HfZrSe4 [P-4m2], at 2 GPa | PET-OMAD-S (machine-learned potential) | volume per atom 22.6 Å3/atom
VSe2, isolated sheet, uniaxially strained by -1.5% along a shortest lattice vector | PBE | mean density of states in a window of roughly ±0.2 eV centred on EF 0.483 states/eV per atom | spin polarisation of the electronic states near the Fermi level -11.47 % | largest atomic spin magnetic moment 0.694 μ_B | energy difference ΔE with respect to the unstrained lattice 1.832 meV per atom | σ2D (uniaxial, tensile positive) -1.010 N/m
Ti5Al2C3 [R-3m], -3% biaxial strain in the (0001) plane, other dimensions held | PBE | mean density of states in a window of roughly ±0.2 eV centred on EF 0.353 states/eV per atom | energy difference ΔE with respect to the unstrained lattice 32.03 meV per atom | average in-plane stress (tensile positive) -13.62 GPa
CaLaAlO4 [I4mm], under biaxial strain of +3% in the (110) plane, other dimensions fixed | PBE | energy difference ΔE with respect to the unstrained lattice 22.29 meV per atom | average in-plane stress (tensile positive) 9.236 GPa
eta-AuSn4 [Ccce], (001) biaxial strain, ε = -2.25% | PBEsol | mean density of states in a window of roughly ±0.2 eV centred on EF 0.443 states/eV per atom | average in-plane stress (tensile positive) -2.645 GPa
HfZr2O6 [C2], same cell size and shape as HfTi2O6 | PBEsol | static k value 5.5
Cu6Ir3Pt [P-6m2], (0001) biaxial strain, ε = -1.2% | PET-OMAD-S (machine-learned potential) | volume per atom 12.7 Å3/atom
Al3As2Sb [I-4m2], same cell size and shape as Ga3As2Sb | PBE+D4 | shear modulus (VRH average) 36.60 GPa | aggregate Young's modulus Y (VRH) 92.49 GPa | single-crystal elastic constant C11 122.0 GPa | single-crystal elastic constant C12 25.85 GPa | single-crystal elastic constant C13 48.56 GPa
alpha-Mg | vdW-DF-cx (remark: without LO-TO splitting) | ω_max(Γ) 264 cm-1 [experiment: highest zone-centre phonon = 7.23 THz (hcp, 290 K, Γ3+ mode, from force-constant fit to measured phonon data)]
Ca2AsH [P-6m2], P = 6 GPa | LAK | volume per atom 25.6 Å3/atom
RuCuAl2 [P4/mmm] | PBE (remark: without LO-TO splitting) | ω_max(Γ) 396 cm-1
FeCoSi [P-3m1], (0001) biaxial strain, ε = -1.2% | PET-OMat-S (machine-learned potential) | volume per atom 10.7 Å3/atom
NbVC2 [R-3m] | r2SCAN | formation energy -0.60 eV/atom
MgZnGa4O8 [F-43m] | HSE06@PBE | calculated Eg 4.28 eV [experiment: Zn0.5Mg0.5Ga2O4 (alloy, spinel, Fd-3m): band gap = 4.75 eV (single crystal)]
ordered Ga0.5Al0.5As0.5P0.5 [Pm] | GLLB-SC | directional harmonic mean hole mass ⟨1/mh*⟩⁻¹ 0.260 m0
FeCoNi2B2 [Fmm2] | MACE-MPA-0 (machine-learned potential) | shear modulus (VRH average) 115.9 GPa | aggregate Young's modulus Y (VRH) 300.1 GPa | Poisson's ratio (Hill) 0.294 | polycrystalline longitudinal elastic wave velocity vl 7.057 km/s | polycrystalline transverse sound velocity 3.810 km/s | Debye temperature from elastic constants 613.3 K
LiNbO3 [Amm2] | PBE | volume per atom 12.7 Å3/atom [experiment: LiNbO3 (R3c): volume = 10.62 Å³/atom (300 K, diffraction)]
MoWS4, sheet, +4.5% uniaxial strain in its plane, at right angles to a shortest lattice vector | PET-OMAD-S+D3(BJ) (machine-learned potential) | energy difference ΔE with respect to the unstrained lattice 21.20 meV per atom | σ2D (uniaxial, tensile positive) 5.388 N/m
GeZn2O3 [P3m1] | PBEsol | frequency of the lowest Γ-point optical mode (negative values denote imaginary frequencies) -49.45 cm-1
SrScSn2Si2 [Amm2], (001) biaxial strain, ε = -1.5% | PBE | mean density of states in a window of roughly ±0.2 eV centred on EF 0.452 states/eV per atom
Bi5Sb3 [R3m], at 3 GPa | r2SCAN+rVV10 | calculated Eg 0.00 eV
ordered Sn0.5GeSi1.5N4 [Pm] | PBEsol | directional harmonic mean hole mass ⟨1/mh*⟩⁻¹ 2.064 m0
TiTaCAl [R3m], -3% [11-20] uniaxial strain | PET-MAD-S 1.6 (machine-learned potential) | volume per atom 13.8 Å3/atom
kyanite (Al2SiO5), P = 3 GPa | r2SCAN | directional harmonic mean hole mass ⟨1/mh*⟩⁻¹ 2.333 m0